{"formula": "CHf2N", "sg": "C2, #5", "case": "+2.25% biaxial strain parallel to (001)", "xc": "GGA-PBE", "mean atomic volume [Å³/atom]": 12.6}
{"formula": "3R-TaS2", "sg": "R3m", "xc": "r2SCAN+rVV10", "mean atomic volume [Å³/atom]": 19.6, "observed": "TaS2 (Fmm2): volume = 35.06 Å³/atom (diffraction)"}
{"formula": "Al2As3In", "sg": "P3m1, #156", "xc": "PBE+D3(BJ)", "mean atomic volume [Å³/atom]": 24.8}
{"formula": "GaAlNAs", "sg": "P3m1", "case": "+1.5% uniaxial strain along [1-100]", "xc": "rev-vdW-DF2", "mean atomic volume [Å³/atom]": 17.2}
{"formula": "WMo2N3", "sg": "P-6m2", "case": "+1% biaxial strain in the (11-20) plane", "xc": "GGA-PBEsol", "mean atomic volume [Å³/atom]": 10.0}
{"formula": "Ga4S2SeTe", "sg": "P3m1, #156", "case": "-1% biaxial strain parallel to (0001)", "xc": "LDA", "mean atomic volume [Å³/atom]": 23.3}
{"formula": "H3MnNa", "sg": "Pm-3m, #221", "xc": "r²SCAN", "remark": "not the ground state", "mean atomic volume [Å³/atom]": 10.5}
{"formula": "omega-zirconium", "sg": "P6/mmm, #191", "xc": "GGA-PBEsol", "mean atomic volume [Å³/atom]": 22.2, "observed": "Zr (Im-3m): volume = 23.72 Å³/atom (diffraction)"}
{"formula": "C2N3Nb4V", "sg": "P-6m2, #187", "case": "ε_[11-20] = -0.75%, uniaxial", "xc": "GGA-PBEsol", "mean atomic volume [Å³/atom]": 10.4}
{"formula": "ordered Cd0.5Hg0.5Se", "sg": "P3m1, #156", "xc": "GGA-PBEsol", "mean atomic volume [Å³/atom]": 28.7}
{"formula": "K2PtI6", "sg": "Fm-3m", "xc": "GGA-PBEsol", "mean atomic volume [Å³/atom]": 37.6, "observed": "K2PtI6 (P4/mnc): volume = 37.90 Å³/atom (diffraction)"}
{"formula": "STeW", "sg": "P-6m2, #187", "xc": "PET-MAD-S 1.6+D3(BJ) (machine-learned potential)", "mean atomic volume [Å³/atom]": 21.2}